Simulation summary

Within PET-MAD-S 1.6 (machine-learned potential), RuPd3SiGe3 [Pm] is found to have a volume of 15.4 A^3/atom.

Within MACE-MPA-0 (machine-learned potential), rhombohedral lithium aluminium oxide (LiAlO2) [R3m] is found to have a volume of 10.5 A^3/atom. In the lab, LiAlO2 (P41212) shows a volume of 10.52 Å³/atom (diffraction).

Within GGA-PBEsol, monoclinic Hf2Fe2Cu [C2/c] is found to have a volume of 14.7 A^3/atom.

Within MACE-MPA-0 (machine-learned potential), orthorhombic Sc6Zn5Si [Cmmm] is found to have a volume of 18.3 A^3/atom.

Within rVV10, monoclinic In8TeS2Se5 [Pm] is found to have a volume of 30.6 A^3/atom.

monoclinic In4AlGaP4Sb2 [Cm] was studied in r²SCAN, where its volume equals 26.6 A^3/atom.

Ca6Mg2O [Fm-3m] was studied in MACE-MPA-0 (machine-learned potential), where its volume equals 30.5 A^3/atom.

Within PET-MAD-S 1.6 (machine-learned potential), rhombohedral zinc monoselenide (ZnSe) [R3m] is found to have a volume of 22.8 A^3/atom. In experiments on ZnSe (F-43m), the volume is 22.55 Å³/atom (diffraction).

Within GGA-PBEsol, ScNbSi [I4/mmm] is found to have a volume of 17.9 A^3/atom.

Within r²SCAN, tetragonal Li2ZnCdAs2 [P-4m2] is found to have a volume of 18.9 A^3/atom.

monoclinic HfHgGa2 [C2/m] was studied in GGA-PBEsol, where its volume equals 17.9 A^3/atom.

Within MACE-MPA-0 (machine-learned potential), trigonal SrMgIrO6 [P312] is found to have a volume of 14.5 A^3/atom.

Within GGA-PBEsol, tetragonal LaAc [P4/mmm] is found to have a volume of 37.7 A^3/atom.

monoclinic In4AlP4Sb [Cm] was studied in GGA-PBEsol, where its volume equals 26.0 A^3/atom.

Within r²SCAN, rhombohedral MgCu2Se2 [R-3m] is found to have a volume of 18.0 A^3/atom.

Within r²SCAN, monoclinic Ga2Al3BSb2As4 [Cm] is found to have a volume of 23.3 A^3/atom.

tetragonal SrTiNiAs2 [I-4m2] was studied in r2SCAN+rVV10, where its volume equals 20.0 A^3/atom.

monoclinic Mg2Zn2SnSiO8 [C2/m] was studied in rigid-ion Morse (force field), where its volume equals 10.7 A^3/atom.

Within GAM, tetragonal Ca2PoTe [P4/mmm] is found to have a volume of 36.0 A^3/atom.

tetragonal Ta5Mo4Ni [P4/mmm] was studied in EAM (force field), where its volume equals 16.3 A^3/atom.

Within GGA-PBEsol, tetragonal ordered NiZr0.625Ti0.375 [I4/mmm] is found to have a volume of 14.8 A^3/atom.

monoclinic TaNbO5 [Cm] was studied in r²SCAN (remark: doubtful: it relaxed to a cell whose proportions differ from the given one's by over 8%), where its volume equals 17.3 A^3/atom.

Within r²SCAN, orthorhombic Zr3Rh2PdAlIn2 [Amm2] is found to have a volume of 18.5 A^3/atom.

Within r²SCAN, trigonal BaSi2 [P-3m1] is found to have a volume of 25.5 A^3/atom. In experiments on it, the volume is 25.20 Å³/atom (diffraction).